| Compound | Symmetry | Method | Result | experimental value |
|---|---|---|---|---|
| (C4N2S6F4)(AsF6)2 | P-1 | r2SCAN with spin–orbit coupling | valence-band spin splitting 0.00 meV; linear spin-splitting coefficient for holes 0.00 eV Å; conduction-band spin splitting Δ_c 0.00 meV; spin-splitting coefficient α_CB 0.00 eV Å | - |
| Pu2LiK3Se6 | No. 12 | r2SCAN+rVV10 | m_h* (∥ b) 6.1 m₀; m_h* (4° from a) 6.7 m₀; effective hole mass along a direction tilted 4° from the normal to the a–b plane 28 m₀ | - |
| C20H36N4O10 | No. 2 | r2SCAN+rVV10 | mean net atomic charge of C from Bader analysis 0.53 e; mean net atomic charge of H from Bader analysis 0.21 e; mean net atomic charge of O from Bader analysis -1.26 e; mean net atomic charge of N from Bader analysis -1.36 e | - |
| CsAlP2Se7 | C2 | r2SCAN+rVV10 shifted to the HSE06 gap | RI (λ = 589 nm, ⊥ ab plane) 2.44; refractive index for 589 nm light polarised parallel to the b-axis 2.69; refractive index along the a axis at 589 nm 2.82 | - |
| Os3W | No. 194 | r2SCAN | N_5d(E_F) of W in states/(eV·W atom) 0.42; N_5d(E_F) of Os in states/(eV·Os atom) 0.81 | - |
| AuCu4La2Ge3 | No. 115 | r2SCAN | imaginary part of the interband dielectric function at 0.5 eV 54; imaginary part of the interband dielectric function at 0.75 eV 47; imaginary part of the interband dielectric function at 1 eV 35; imaginary part of the interband dielectric function at 1.25 eV 25; imaginary part of the interband dielectric function at 1.5 eV 22; imaginary part of the interband dielectric function at 2 eV 14 | - |
| ScCeCsS5 | No. 63 | r2SCAN with spin–orbit coupling | r2SCAN band gap with spin-orbit coupling 0.61 eV | - |
| ZnHoCsTe3 | No. 63 | r2SCAN+rVV10 | volume per atom 35.2 Å3/atom | volume 35.31 Å³/atom (153 K, diffraction) |
| CuCs2F6 | No. 139 | r2SCAN | spin splitting between the valence band edges 0.75 eV; energy separation between the spin-up and spin-down conduction band minima 0.54 eV | - |
| In2CuIr2FeTi2 | No. 115 | r2SCAN | modulus of rigidity (G) 51.4 GPa; modulus of elasticity 140 GPa; Poisson's ratio 0.37; volumetric mass density 11.2 g cm⁻³; K 175 GPa; universal anisotropy index A^U 1.7 | - |
| PaPtRbSe3 | No. 63 | r2SCAN+rVV10 | volume per atom 26.6 Å3/atom | - |
| MgCoGa | Pmmm | r2SCAN | shortest Co–Ga bond length 2.40 angstrom; shortest Mg–Co bond length 2.66 angstrom | - |